Computed values

We ran vdW-DF-cx on Ge₄Si₃Sn in P1, triclinic and found that its calculated widest gap near the Fermi level is 0.274 eV and its calculated gap between filled and empty levels is 0.274 eV.

We ran r²SCAN on GaGeO₇ScSi in P1, triclinic and found that its hole mass (harmonic mean over directions) is 2.982 m_e, its shear modulus (Hill average) is 64.39 GPa, its Young's modulus (Hill average) is 169.9 GPa, its Poisson's ratio (Hill average) is 0.320, its longitudinal speed of sound in a polycrystal is 7.441 km/s and its transverse speed of sound in a polycrystal is 3.830 km/s.

We ran PET-OMat-S (machine-learned potential) on CoIrSi₂ in P2₁, monoclinic (remark: without LO-TO splitting) and found that its highest zone-center phonon frequency is 413 cm⁻¹.

We ran PBE on a neutral C vacancy defect (Vac_C) (next to 6 Hf) in C₄Hf₃Ti in R3̄m, rhombohedral (32-atom supercell, elemental reference states) (remark: doubtful: it includes the strain energy of another functional's geometry) and found that its formation energy is 1.4 eV.

We ran PET-OMat-S (machine-learned potential) on zinc-blende GaSb in F-43m and found that its volume is 30 Å³ per atom.

When a neutral Al vacancy defect (Vac_Al) (site 5 of 5) in Al₁₀MoW in P312, trigonal (36-atom supercell, elemental reference states) is calculated with LDA, the formation energy is 2.1 eV.

We ran r²SCAN on the (11-20) surface of L11 PtPd in R-3m (7.0 Å film) and found that its work function is 4.9 eV.

We ran PBEsol on a neutral Se vacancy (site 2 of 3) in a sheet of Bi2Sb2Se3Te3 (20-atom cell) (remark: doubtful) and found that its ionization potential is 5.0 eV.

When CuPt-ordered AlAs₂Ga (112̄0) (16.0 Å thick layer) is calculated with PBEsol, the calculated band gap is 0.9 eV.

We ran r²SCAN on a neutral Pt antisite on the Ga site (Pt_Ga) in GaPt in P2₁3, cubic (32-atom cell, Ga-rich growth conditions) (remark: doubtful: it includes the strain energy of another functional's geometry) and found that its formation energy is 3.0 eV.

When NiO₆Ti₃ in R3, rhombohedral is calculated with revPBE, the calculated gap between filled and empty levels is 0.100 eV.

We ran r²SCAN on a neutral Ti vacancy defect (Vac_Ti) (next to 3 C and 3 N) in CN₂Ti₃ in P3̄m1, trigonal (calculated in a cell of 24 atoms) and found that its mean outward shift of the defect site's first shell of neighbours is 0.076 Å and its largest shift of a host atom is 0.102 Å.

When As₃PTh₄ in Im3̄m, cubic is calculated with PET-MAD-S 1.6 (machine-learned potential), the bulk modulus is 85 GPa.

When Cd₃Cl₄F₂ in I4/mmm, tetragonal is calculated with PBEsol, the mean electron effective mass is 0.33 electron masses.

We ran PBEsol on a (001) film of Sn (about 9 Å thick) and found that its density of states within about 0.2 eV of the Fermi level is 0.548 states/eV per atom.

When a freestanding sheet of SSeW in C2/m, monoclinic (2-layer slab) is calculated with r²SCAN+D3(BJ), the cleavage energy is 0.5 J/m².

When GeN₄SiSn in Cc, monoclinic is calculated with PET-OMAD-S (machine-learned potential), the shear modulus (Hill average) is 72.24 GPa, the Young's modulus (Hill average) is 191.3 GPa, the Poisson's ratio (Hill average) is 0.324, the Vickers hardness (empirical estimate) is 10.91 GPa, the longitudinal speed of sound in a polycrystal is 7.117 km/s and the transverse speed of sound in a polycrystal is 3.631 km/s.

We ran PBE on Au₃GaIn₂Sb₂ in Pmm2, orthorhombic and found that its formation energy is -0.1 eV per atom.

When AlAs₆Ga₄In in Cm, monoclinic is calculated with PBEsol, the volume is 24 Å³ per atom.

When Al₅InO₁₂W in P1, triclinic is calculated with PBE, the mean electron effective mass is 2.92 electron masses.

We ran PBE on C₂HfN₃Nb₂Ti₂ in Imm2, orthorhombic (remark: doubtful: it includes the strain energy of another functional's geometry) and found that its formation energy is -1.2 eV per atom.

When H substituting for O (5-fold site) in RbNa2BO3 in Pmmn (16.7% H) is calculated with HSE06+D3(BJ), the calculated gap between filled and empty levels is 0.000 eV.

When SeZn (P63mc) is measured, the volume is 22.39 Å³/atom (diffraction). When wurtzite SeZn is calculated with r²SCAN, the volume is 23 Å³ per atom.

We ran PBE on AuInSn (101̄1) in R3̄m, rhombohedral (8.0 Å thick layer) and found that its density of states within about 0.2 eV of the Fermi level is 0.336 states/eV per atom.

When ZnHfO3 in C2/m is calculated with HSE06@PBE, the calculated band gap is 5.2 eV.

We ran PBE+D3(BJ) on a freestanding sheet of STeW in C2/m, monoclinic (1-layer) and found that its ionization potential is 4.8 eV.

When Fe (Im-3m) is measured, the work function is 4.67 eV ((001) face). When Fe (0 0 1) in Fd3̄m, cubic (7.7 Å thick layer) is calculated with PBE, the work function is 4.1 eV.

We ran PBEsol on a neutral Nb vacancy (site 3 of 3) in TaNb3N4 in Pmm2 (32-atom cell, from the pure elements) and found that its formation energy is 2.2 eV.

We ran PBEsol on CoMn₂Ni (1 1 0) in P4/mmm, tetragonal (4.0 Å thick layer) and found that its mean distance to the nearest neighbour is 2.383 Å, its distance between the film's outermost nuclei is 2.112 Å and its shortest distance between two atoms is 2.377 Å.

We ran PBE on Al4Co in P-1 and found that its density of states within about 0.4 eV of the Fermi level is 0.471 states/eV per atom.

When alpha-W (1 1 0) (6.7 Å thick layer) is calculated with PBEsol, the mean distance to the nearest neighbour is 2.679 Å, the distance between the film's outermost nuclei is 4.332 Å and the shortest distance between two atoms is 2.679 Å.

When GeSi3 in Cmcm is calculated with SevenNet-0 (machine-learned potential), the volume is 21 Å³ per atom.